Computed values

PBE0 predicts that In3Al2Sb3As2 [Cm] (at 1.5 GPa) has a calculated band gap of 1.5 eV.
r2SCAN meta-GGA gives In3AlN2P2 [Pmm2] a density of states within about 0.2 eV of the Fermi level of 0.064 states/eV per atom.
DFT-LDA gives SrRu2SiP [I4mm] a formation energy of -0.9 eV per atom.
DFT (PBEsol) predicts that intermetallic CrRh6Sn [P4/mmm] has a net magnetic moment of 0.1 μB per atom.
PET-OMat-S (machine-learned potential) gives intermetallic WMo6 [I4/mmm] a lowest optical phonon at the zone centre (negative if imaginary) of 83.13 cm⁻¹.
MVS predicts that Ca2LaLuCu2Se6 [Pm] has a calculated band gap of 1.0 eV.
SevenNet-l3i5 (machine-learned potential) predicts that Cd2SiO4 [Pbam] has a bulk modulus of 174 GPa. In experiments on Cd2SiO4 (thenardite structure, Fddd), the bulk modulus is 119.5 GPa (high-pressure structure refinement).
r2SCAN meta-GGA predicts that SiGe5N8 [Pm] (sheared by +5.4% between the [001] and [010] axes) (remark: doubtful: two programs disagree under PBEsol) has a hole mass (harmonic mean over directions) of 7.530 m_e.
HSE06 hybrid DFT gives indium gallium aluminum arsenide (In2Ga3Al3As8) [P3m1] ((10-10) biaxial strain, ε = -1.6%) a volume of 24 Å³ per atom.
vdW-DF3-opt2 predicts that potassium niobium oxide (K3NbO8) [I-42m] has a volume of 15 Å³ per atom.
DFT (PBEsol) predicts that intermetallic PdCu [R-3m] (at 3 GPa) has a volume of 13 Å³ per atom. Experiment gives PdCu (Pm-3m) at ambient pressure a volume of 13.34 Å³/atom (diffraction).
MACE-MPA-0 (machine-learned potential) predicts that intermetallic NbMnAl [P6_3/mmc] has a shear modulus (Hill average) of 44.69 GPa, a Young's modulus (Hill average) of 120.4 GPa, an elastic constant C11 of 194.1 GPa, an elastic constant C12 of 98.67 GPa, an elastic constant C13 of 89.63 GPa and an elastic constant C33 of 241.3 GPa.